DFT results

[DFT (PBEsol)] PdSnSb₂ [R3m]: unit-cell parameter a = 4.237 angstrom, unit-cell parameter c = 23.11 angstrom, volumetric mass density = 6.500 g/cc, mean distance to the closest neighbouring atom = 2.651 angstrom, minimum first-shell coordination distance d_min of Pd = 2.587 angstrom, longest Pd–neighbour distance in the first coordination sphere = 2.614 angstrom
[DFT (PBEsol)] Ga₅AlAs₆ [P3m1]: unit-cell parameter a = 4.007 angstrom, unit-cell parameter c = 19.60 angstrom, volumetric mass density = 5.027 g/cc, mean distance to the closest neighbouring atom = 2.451 angstrom, minimum first-shell coordination distance d_min of As = 2.448 angstrom, longest As–neighbour distance in the first coordination sphere = 2.459 angstrom
[DFT-LDA] AgCu₅Cl₆ [P3m1], +1.5% uniaxial strain along [11-20]: unit-cell parameter a = 3.665 angstrom, volumetric mass density = 4.749 g/cc, mean distance to the closest neighbouring atom = 2.257 angstrom, minimum first-shell coordination distance d_min of Cl = 2.223 angstrom, longest Cl–neighbour distance in the first coordination sphere = 2.437 angstrom, average lateral strain = -0.607 %
[DFT (PBE)] Li₂TaNbO₆ [R3], +1.5% biaxial strain in the (0001) plane: unit-cell parameter a = 5.266 angstrom, unit-cell parameter c = 13.85 angstrom, volumetric mass density = 5.747 g/cc, mean distance to the closest neighbouring atom = 1.953 angstrom, minimum first-shell coordination distance d_min of O = 1.904 angstrom, longest O–neighbour distance in the first coordination sphere = 2.322 angstrom
[DFT (PBEsol)] PtPdTe4 [C2/m], -0.8% biaxial strain in the (001) plane: unit-cell parameter a = 12.28 angstrom, b-axis lattice constant = 4.005 angstrom, unit-cell parameter c = 7.031 angstrom, volumetric mass density = 9.412 g/cc, mean distance to the closest neighbouring atom = 2.689 angstrom, minimum first-shell coordination distance d_min of Pd = 2.692 angstrom
[DFT (PBE)] sodium iron arsenide [P4/nmm], -2% biaxial strain in the (001) plane: unit-cell parameter a = 3.875 angstrom, unit-cell parameter c = 7.119 angstrom, volumetric mass density = 4.776 g/cc, mean distance to the closest neighbouring atom = 2.573 angstrom, minimum first-shell coordination distance d_min of Na = 2.958 angstrom, longest Na–neighbour distance in the first coordination sphere = 3.241 angstrom; vs lab value: unstrained NaFeAs (tetragonal, P4/nmm): a = 3.949, c = 7.04 Å (powder, diffraction)
[DFT (PBEsol)] anatase-type ZrO2 [I41/amd], -3% biaxial strain in the (110) plane: unit-cell parameter a = 4.020 angstrom, unit-cell parameter c = 10.34 angstrom, volumetric mass density = 4.909 g/cc, mean distance to the closest neighbouring atom = 2.064 angstrom, minimum first-shell coordination distance d_min of O = 2.064 angstrom, longest O–neighbour distance in the first coordination sphere = 2.118 angstrom; vs lab value: unstrained ZrO2 (monoclinic, P21/c): density 5.83 g/cm³ (theoretical density)
[DFT (PBEsol)] ordered Ga₀.₅Al₁.₅O₃ [Pm], +0.8% biaxial strain in the (001) plane: unit-cell parameter a = 5.337 angstrom, b-axis lattice constant = 3.081 angstrom, unit-cell parameter c = 6.081 angstrom, volumetric mass density = 4.284 g/cc, mean distance to the closest neighbouring atom = 1.887 angstrom, minimum first-shell coordination distance d_min of O = 1.742 angstrom
[r2SCAN+D3(BJ)] ordered In₀.₂₅Ga₀.₇₅Se [P3m1]: unit-cell parameter a = 3.816 angstrom, unit-cell parameter c = 32.53 angstrom, volumetric mass density = 5.181 g/cc, mean distance to the closest neighbouring atom = 2.496 angstrom
[DFT (PBE)] elpasolite Cs2NaLaCl6 [Fm-3m]: unit-cell parameter a = 11.15 angstrom, volumetric mass density = 3.068 g/cc, mean distance to the closest neighbouring atom = 3.012 angstrom; vs lab value: a = 10.992 Å (elpasolite (cubic K2NaAlF6 type), powder X-ray diffraction); Cs2NaLaCl6 (elpasolite, Fm-3m): density 3.26 g/cm³ (single crystal, Ce-doped)
[r2SCAN meta-GGA] LaYAl₂O₆ [P4/mmm]: unit-cell parameter a = 3.733 angstrom, unit-cell parameter c = 7.466 angstrom, volumetric mass density = 6.027 g/cc, mean distance to the closest neighbouring atom = 2.010 angstrom
[DFT (PBEsol)] zinc monoxide: unit-cell parameter a = 3.232 angstrom, unit-cell parameter c = 5.216 angstrom, volumetric mass density = 5.729 g/cc, mean distance to the closest neighbouring atom = 1.970 angstrom; vs lab value: a = 3.25 Å (wurtzite, bulk), density 5.606 g/cm³ (zincite)
[DFT (PBEsol)] FePtNi₆ [Cmcm], -0.75% biaxial strain in the (010) plane: unit-cell parameter a = 7.050 angstrom, b-axis lattice constant = 10.09 angstrom, unit-cell parameter c = 4.983 angstrom, volumetric mass density = 11.31 g/cc, mean distance to the closest neighbouring atom = 2.461 angstrom, minimum first-shell coordination distance d_min of Fe = 2.447 angstrom
[DFT-LDA] CaCo₂O₄ [Pnma]: unit-cell parameter a = 8.567 angstrom, b-axis lattice constant = 2.872 angstrom, unit-cell parameter c = 10.06 angstrom, volumetric mass density = 5.955 g/cc, mean distance to the closest neighbouring atom = 1.942 angstrom, shortest Co nearest-neighbor distance = 1.868 angstrom; vs lab value: a = 8.789, b = 2.901, c = 10.282 Å (powder X-ray diffraction, on the paper's own axes)
[DFT (PBEsol)] SbNbO₄ [Cmmm], at 8 GPa: unit-cell parameter a = 6.917 angstrom, b-axis lattice constant = 6.980 angstrom, unit-cell parameter c = 3.151 angstrom, volumetric mass density = 6.084 g/cc, mean distance to the closest neighbouring atom = 2.006 angstrom, minimum first-shell coordination distance d_min of Nb = 1.928 angstrom; vs lab value: SbNbO4 (stibiocolumbite, Pna21) at ambient pressure: density 5.68 g/cm³
[DFT (PBEsol)] ordered Hg₀.₂₅Zn₀.₇₅S [Pm], at 4.5 GPa: unit-cell parameter a = 6.269 angstrom, b-axis lattice constant = 3.776 angstrom, unit-cell parameter c = 6.608 angstrom, volumetric mass density = 5.573 g/cc, mean distance to the closest neighbouring atom = 2.302 angstrom, minimum first-shell coordination distance d_min of Zn = 2.255 angstrom
[DFT (PBEsol)] orthorhombic platinum monosilicide [Pnma]: unit-cell parameter a = 5.580 angstrom, b-axis lattice constant = 3.603 angstrom, unit-cell parameter c = 5.925 angstrom, volumetric mass density = 12.44 g/cc, mean distance to the closest neighbouring atom = 2.423 angstrom; vs lab value: a = 5.595, b = 3.603, c = 5.932 Å (diffraction, on the paper's own axes), density 12.4 g/cm³ (orthorhombic, 298 K)
[DFT-LDA] IrCuAl₆ [P-6m2]: unit-cell parameter a = 4.278 angstrom, unit-cell parameter c = 7.554 angstrom, volumetric mass density = 5.792 g/cc, mean distance to the closest neighbouring atom = 2.470 angstrom
[DFT (PBE)] Na₂CuNbO₄ [P-6m2]: unit-cell parameter a = 3.493 angstrom, unit-cell parameter c = 10.48 angstrom, volumetric mass density = 3.994 g/cc, mean distance to the closest neighbouring atom = 2.033 angstrom, minimum first-shell coordination distance d_min of O = 1.887 angstrom, longest O–neighbour distance in the first coordination sphere = 2.017 angstrom
[DFT (PBE)] Rb₂HfClI₅ [I4mm], at 2 GPa: unit-cell parameter a = 8.001 angstrom, unit-cell parameter c = 10.68 angstrom, volumetric mass density = 4.951 g/cc, mean distance to the closest neighbouring atom = 2.973 angstrom, avg. 1NN shell distance (Hf site) = 2.405 angstrom
[rev-vdW-DF2] ordered W₀.₂₅Mo₀.₇₅Te₂ [Imm2], -1.2% uniaxial strain along [010]: unit-cell parameter a = 3.539 angstrom, b-axis lattice constant = 27.80 angstrom, unit-cell parameter c = 6.129 angstrom, volumetric mass density = 8.221 g/cc, mean distance to the closest neighbouring atom = 2.731 angstrom, minimum first-shell coordination distance d_min of W = 2.732 angstrom
[r2SCAN meta-GGA] AuTe₂I [Pmma], +3% biaxial strain in the (010) plane: unit-cell parameter a = 13.38 angstrom, b-axis lattice constant = 4.033 angstrom, unit-cell parameter c = 4.949 angstrom, volumetric mass density = 7.202 g/cc, mean distance to the closest neighbouring atom = 2.912 angstrom, minimum first-shell coordination distance d_min of Au = 2.713 angstrom; vs lab value: AuTe2I (Pmma): a = 12.579, b = 4.056, c = 4.741 Å (diffraction, on the paper's own axes)
[DFT (PBE)] MgGa₂SiO₆ [P-6m2]: unit-cell parameter a = 3.186 angstrom, unit-cell parameter c = 11.88 angstrom, volumetric mass density = 4.576 g/cc, mean distance to the closest neighbouring atom = 1.835 angstrom, minimum first-shell coordination distance d_min of Ga = 1.947 angstrom, longest Ga–neighbour distance in the first coordination sphere = 1.947 angstrom
[DFT (PBE)] SnGeSi4N8 [Pm], +2.4% uniaxial strain along [100]: unit-cell parameter a = 8.075 angstrom, b-axis lattice constant = 3.031 angstrom, unit-cell parameter c = 7.953 angstrom, volumetric mass density = 4.102 g/cc, mean distance to the closest neighbouring atom = 1.776 angstrom, minimum first-shell coordination distance d_min of Sn = 1.952 angstrom
[rev-vdW-DF2] hexagonal boron nitride, -1% uniaxial strain along [11-20]: unit-cell parameter a = 2.508 angstrom, unit-cell parameter c = 6.544 angstrom, volumetric mass density = 2.327 g/cc, mean distance to the closest neighbouring atom = 1.441 angstrom, minimum first-shell coordination distance d_min of B = 1.441 angstrom, longest B–neighbour distance in the first coordination sphere = 1.449 angstrom; vs lab value: unstrained BN (hexagonal (h-BN), P63/mmc): density 2.18 g/cm³; unstrained BN (hexagonal, graphite-type, P63/mmc): a = 2.504, c = 6.6 Å
[DFT (PBEsol)] K3ZnH5 [I4/mcm], -0.75% biaxial strain in the (001) plane: unit-cell parameter a = 7.292 angstrom, unit-cell parameter c = 11.04 angstrom, volumetric mass density = 2.123 g/cc, mean distance to the closest neighbouring atom = 2.113 angstrom, minimum first-shell coordination distance d_min of H = 1.643 angstrom, longest H–neighbour distance in the first coordination sphere = 2.761 angstrom; vs lab value: unstrained K3ZnH5 (I4/mcm): a = 7.582, c = 11.167 Å (diffraction)
[DFT (PBEsol)] ordered Hf₀.₅Zr₀.₅S₂, atomically thin sheet: unit-cell parameter a = 3.613 angstrom, b-axis lattice constant = 12.51 angstrom, mean distance to the closest neighbouring atom = 2.532 angstrom, thickness between the outermost atoms = 2.913 angstrom
[DFT (PBE)] InGa₂N₃ [Cm], +1% biaxial strain in the (100) plane: unit-cell parameter a = 12.20 angstrom, b-axis lattice constant = 3.362 angstrom, unit-cell parameter c = 8.065 angstrom, volumetric mass density = 6.173 g/cc, mean distance to the closest neighbouring atom = 2.007 angstrom, minimum first-shell coordination distance d_min of N = 1.958 angstrom
[DFT (PBE)] W4Ag [Fmmm]: unit-cell parameter a = 3.180 angstrom, b-axis lattice constant = 4.474 angstrom, unit-cell parameter c = 23.12 angstrom, volumetric mass density = 17.03 g/cc, mean distance to the closest neighbouring atom = 2.736 angstrom, minimum first-shell coordination distance d_min of Ag = 2.744 angstrom
[DFT (PBE)] Cu6SnSb [Pmm2], +1.5% uniaxial strain along [001]: unit-cell parameter a = 4.307 angstrom, b-axis lattice constant = 5.557 angstrom, unit-cell parameter c = 4.994 angstrom, volumetric mass density = 8.639 g/cc, mean distance to the closest neighbouring atom = 2.653 angstrom, minimum first-shell coordination distance d_min of Cu = 2.610 angstrom
[DFT (PBEsol)] ordered Zr₀.₂₅Ti₀.₇₅Si₂ [C222], +2% uniaxial strain along [100]: unit-cell parameter a = 8.469 angstrom, b-axis lattice constant = 8.623 angstrom, unit-cell parameter c = 4.834 angstrom, volumetric mass density = 4.324 g/cc, mean distance to the closest neighbouring atom = 2.544 angstrom, minimum first-shell coordination distance d_min of Si = 2.515 angstrom
[DFT (PBE)] beta-trisilicon tetranitride: unit-cell parameter a = 7.664 angstrom, unit-cell parameter c = 2.926 angstrom, volumetric mass density = 3.130 g/cc, mean distance to the closest neighbouring atom = 1.745 angstrom; vs lab value: a = 7.608, c = 2.911 Å (hexagonal, 298 K, hexagonal form with the shorter c axis), density 3.2 g/cm³ (ceramic, hot-pressed, >95% Si3N4)